Simulation summary

body-centered tetragonal ZnO
functional: HSE06@PBE
calculated bandgap: 2.5 eV
lab value: ZnO (wurtzite, P63mc): band gap 3.2 eV

WSTe (space group P-3m1)
functional: GW (G0W0@PBE)
calculated bandgap: 0.7 eV

MnFe5Se6 (space group P-3m1, #164)
functional: DFT-LDA
calculated bandgap: 0.0 eV

PtSi (space group Pm-3m, #221), at 1.5 GPa
functional: DFT (PBE)
calculated bandgap: 0.0 eV
lab value: PtSi (B31, Pnma) at ambient pressure: band gap 0 eV (a metal, no gap)

w-BN (space group P63mc), +2% uniaxial strain along [1-100]
functional: HSE06@PBE
calculated bandgap: 6.5 eV
lab value: unstrained BN (hexagonal, P63/mmc): band gap 5.97 eV (bulk)

In2CTe (space group R-3m, #166)
functional: DFT (PBEsol)
calculated bandgap: 0.0 eV

GeS2 (space group P4_2/nmc, #137)
functional: GW (G0W0@PBE)
calculated bandgap: 2.2 eV
lab value: GeS2 (amorphous): optical gap 3.2 eV (298 K, approximate)

Si7C6Ge (space group R3m, #160), at 4 GPa
functional: GFN1-xTB (tight binding)
calculated bandgap: 0.0 eV

ThO2 (space group Pnma)
functional: DFT (PBEsol)
calculated bandgap: 3.4 eV
lab value: ThO2 (Fm-3m): band gap 5.5 eV (approximate)

HfZrO4 (space group P2_1, #4), -1.2% biaxial strain in the (001) plane
functional: HSE06@PBE
calculated bandgap: 6.1 eV

GeSi5N8 (space group I-4, #82)
functional: PBE0@PBE
calculated bandgap: 5.8 eV

LuScO3 (space group Pnma, #62)
functional: SCAN
calculated bandgap: 5.1 eV

PtSeTe, sheet
functional: PW91
calculated bandgap: 1.1 eV

NaSnP (space group P6_3mc, #186), +3% biaxial strain in the (10-10) plane, other dimensions held
functional: GW (G0W0@PBE)
calculated bandgap: 0.9 eV
lab value: unstrained NaSnP (P63mc): band gap 0.95 eV (powder, diffuse reflectance)

W2S3Se (space group P-6m2, #187), P-6m2 order with 15% unlike pairs
functional: HSE06@PBE
calculated bandgap: 1.5 eV

Hf3TiO8 (space group I-42m, #121), at 16 GPa
functional: HSE06 hybrid DFT
calculated bandgap: 5.1 eV

Mg2SnSiN4 (space group I-4, #82), -2% biaxial strain in the (001) plane
functional: HSE06@PBE
calculated bandgap: 3.5 eV

CuAlTi2O6 (space group R3, #146)
functional: GW (G0W0@PBEsol)
calculated bandgap: 2.0 eV

BAs (space group P6_3/mmc, #194), -1% biaxial strain in the (0001) plane
functional: GFN1-xTB (tight binding)
calculated bandgap: 0.0 eV
lab value: unstrained BAs (cubic, F-43m): band gap 1.81 eV

CdZnS2 (space group P-4m2), -3% uniaxial strain along [100]
functional: GW (G0W0@PBE)
calculated bandgap: 2.1 eV

TiSn2S3Se3 (space group P3m1, #156)
functional: optB86b-vdW
calculated bandgap: 0.2 eV

KBiZr2O6 (space group C2/m, #12), -0.75% biaxial strain in the (010) plane
functional: DFT-LDA
calculated bandgap: 3.0 eV

Ta3Ti5Si8 (space group Pmm2)
functional: r2SCAN meta-GGA
calculated bandgap: 0.0 eV

IrRuCl6, sheet, +2% uniaxial strain along a shortest lattice vector
functional: PW91
calculated bandgap: 0.0 eV